Computed values

r2SCAN meta-GGA run on Sr4MgGa3 [Pmm2] finished: V/N = 33.3 Å3/atom
r²SCAN+rVV10 run on C12H10BiBr3N2 [P-1] finished: V/N = 12.9 Å3/atom
r²SCAN+rVV10 run on In5Se5Cl [P21/m] finished: V/N = 26.4 Å3/atom [lab value: volume 26.20 Å³/atom (diffraction)]
r2SCAN meta-GGA run on Mn6FeIr intermetallic [P4/mmm] finished: V/N = 13.6 Å3/atom
r2SCAN meta-GGA run on La2Mg4NiCu intermetallic [Amm2] finished: V/N = 22.9 Å3/atom
r²SCAN+rVV10 run on RbAg2ZrBr8 (rubidium silver zirconium bromide) [P-1] finished: V/N = 31.2 Å3/atom
r2SCAN meta-GGA run on Ir3PdGa4 intermetallic [P4/mmm] finished: V/N = 14.0 Å3/atom
r²SCAN+rVV10 run on AcCuCl4 (actinium copper chloride) [I41/a] finished: V/N = 25.2 Å3/atom